First-principles data

Within rev-vdW-DF2, a freestanding sheet of Ge4SSeTe2 (+0.8% equibiaxial in-plane strain) is found to have a strain energy of 0.900 meV/atom and a mean in-plane stress (σ<sub>xx</sub> + σ<sub>yy</sub>)/2 (negative in compression) of 0.831 N/m. orthorhombic PtIrO<sub>4</sub> [Cmmm] was studied in PBEsol, where its D(E) averaged from about 0.2 eV below to about 0.2 eV above E<sub>F</sub> equals 0.661 states/eV per atom. TiVSi4 [F222] (-1% biaxial strain in the (100) plane) was studied in PBE, where its D(E) averaged from about 0.2 eV below to about 0.2 eV above E<sub>F</sub> equals 0.320 states/eV per atom, its strain energy equals 3.183 meV/atom and its mean in-plane normal stress in the tension-positive convention equals -4.156 GPa. Within PBE, Ta2ZrC3 [P-3m1] is found to have a mean atomic volume of 12 Å³ per atom. In the lab, unstrained ZnS (P63mc) shows a volume of 19.81 Å³/atom (diffraction). Within PBEsol+D3(BJ), 2H-zinc sulfide ((0001) biaxial strain, ε = -1%) is found to have a mean atomic volume of 18 Å³ per atom. Within HSE06@PBE, MgSO4 [Cmcm] (-1.5% biaxial strain in the (001) plane, other dimensions held) is found to have a theoretical min. direct gap of 8.184 eV. rhombohedral Ga<sub>3</sub>BP<sub>4</sub> [R3m] was studied in PBEsol, where its mean atomic volume equals 18 Å³ per atom. When Ga2S3 (Cc) at ambient pressure is measured, the band gap is 3.2 eV. Ga2S3 [Imm2] (at 6 GPa) was studied in WC, where its theoretical min. direct gap equals 1.427 eV. hexagonal WGd<sub>3</sub>O<sub>6</sub>Br<sub>3</sub> [P6<sub>3</sub>/m] was studied in PBE+U, where its magnetic moment equals 1.6 Bohr magnetons per atom. Within PBE, WS3 [P6/mmm] is found to have a D(E) averaged from about 0.4 eV below to about 0.4 eV above E<sub>F</sub> of 0.516 states/eV per atom. Within PBEsol, cubic Ba<sub>2</sub>PSbO<sub>6</sub> [Fm-3m] is found to have a Hill-averaged shear modulus G<sub>H</sub> of 77.10 GPa, an E<sub>Hill</sub> of 198.1 GPa, a Voigt-Reuss-Hill Poisson ratio ν<sub>VRH</sub> of 0.285, a longitudinal wave speed c<sub>L</sub> in a polycrystal of 6.215 km/s and a transverse elastic wave velocity in the polycrystal of 3.409 km/s. Ti2VO5 [Cmcm] was studied in PBE+U, where its ΔE<sub>f</sub> equals -3.2 eV atom⁻¹. Within HSE06, Y4P2Te3 [P-43m] is found to have a theoretical bandgap of 0.7 eV. HfTiSi4 [Amm2] (-3% biaxial strain in the (001) plane) was studied in PBE, where its first-shell Si bond distance (max.) equals 2.798 Å and its strain component in the direction normal to (001) equals 2.594 %. Within PBE, monoclinic GeSiO<sub>4</sub> [P2<sub>1</sub>] is found to have an electron band mass of 0.59 mₑ. LiCr4Mn3O12 [Im-3] was studied in r²SCAN, where its magnetic moment equals 1.1 Bohr magnetons per atom. monoclinic Mo<sub>2</sub>SSe<sub>2</sub>Te [P2<sub>1</sub>/m] was studied in PBE+D3(BJ), where its directionally averaged hole effective mass (harmonic mean) equals 1.139 mₑ. Within r²SCAN, fluorite-type nickel disilicide ((001) biaxial strain, ε = -0.75%) is found to have a theoretical bandgap of 0.0 eV. Within r²SCAN, monoclinic ScAlO<sub>3</sub> (scandium aluminate) [Cm] is found to have a shortest Al–neighbor distance in the first coordination shell of 1.781 Å and a first-shell Al bond distance (max.) of 2.047 Å. orthorhombic SbVCl<sub>4</sub>I<sub>4</sub> [Pmmm] (shear strain of +3% between the [100] and [001] directions) was studied in PBE+D3(BJ), where its mean nearest-neighbor separation equals 2.556 Å, its shortest I–neighbor distance in the first coordination shell equals 2.741 Å and its first-shell I bond distance (max.) equals 2.976 Å. Within AM05, trigonal Cd<sub>3</sub>MgO<sub>4</sub> [P3m1] (-1% axial strain in the [0001] direction) is found to have a mean atomic volume of 15 Å³ per atom. CrB-type YbSi was studied in LDA (VWN), where its theoretical bandgap equals 0.0 eV. GeCN2O [P21] was studied in PBEsol, where its shortest N–neighbor distance in the first coordination shell equals 1.444 Å and its first-shell N bond distance (max.) equals 1.474 Å. monoclinic CdCoSb<sub>2</sub>S<sub>2</sub> [Pm] ((001) biaxial strain, ε = -3%) was studied in r²SCAN, where its D(E) averaged from about 0.2 eV below to about 0.2 eV above E<sub>F</sub> equals 0.189 states/eV per atom. Within LDA, Mn2CoNi [P4/mmm] is found to have a magnetic moment of 2.1 Bohr magnetons per atom. CdZnO2 [P-6m2] was studied in r²SCAN, where its crystal density equals 6.367 g cm⁻³, its mean nearest-neighbor separation equals 2.137 Å, its a-axis lattice constant equals 3.702 Å, its lattice parameter c equals 4.610 Å and its average of the 5 shortest interatomic distances from the Cd site equals 2.204 Å. Within GLLB-SC, monoclinic SnSi<sub>7</sub>C<sub>8</sub> [Pm] is found to have a directionally averaged hole effective mass (harmonic mean) of 0.730 mₑ. tetragonal NiCo<sub>5</sub>Mn<sub>2</sub> [P4/mmm] was studied in PET-OMat-S (machine-learned potential) (remark: without LO-TO splitting), where its ω<sub>max</sub>(Γ) equals 239 cm⁻¹. Ta5C6 [P63/mcm] was studied in PET-OMAD-S (machine-learned potential), where its lowest zone-center optical phonon frequency (negative if imaginary) equals 96.18 cm⁻¹. rhombohedral AlMo<sub>4</sub>Se<sub>8</sub> [R3m] was studied in SCAN (remark: doubtful: it includes the strain energy of another functional's geometry), where its ΔE<sub>f</sub> equals -0.7 eV atom⁻¹. Within PBE, rutile tin dioxide [P4<sub>2</sub>/mnm] ((001) biaxial strain, ε = +1%) is found to have a strain energy of 1.775 meV/atom and a mean in-plane normal stress in the tension-positive convention of 2.515 GPa. tetragonal Ni<sub>2</sub>Fe [I4/mmm] was studied in CHGNet 0.3.0 (machine-learned potential) (remark: without LO-TO splitting), where its ω<sub>max</sub>(Γ) equals 201 cm⁻¹.